When Si (Fd-3m) is measured, the volume is 20.02 Å³/atom (diffraction). Calculations on diamond cubic silicon in Fd-3m, No. 227 with GFN1-xTB (tight binding) yield a volume of 22.0 Å³ per atom.

With GFN1-xTB (tight binding), we obtain for Ge3 Si7 Sn4 in Imm2, No. 44 (+1% uniaxial deformation along [010]) a volume of 25.3 Å³ per atom.

With GGA-PBEsol, we obtain for Co3 Cu2 in P-3m1, No. 164 (+1.2% uniaxial deformation along [0001]) a volume of 10.8 Å³ per atom.

With r²SCAN, we obtain for ordered Zr$_{0.25}$Ti$_{0.75}$S$_2$ in C222, No. 21 a volume of 21.1 Å³ per atom.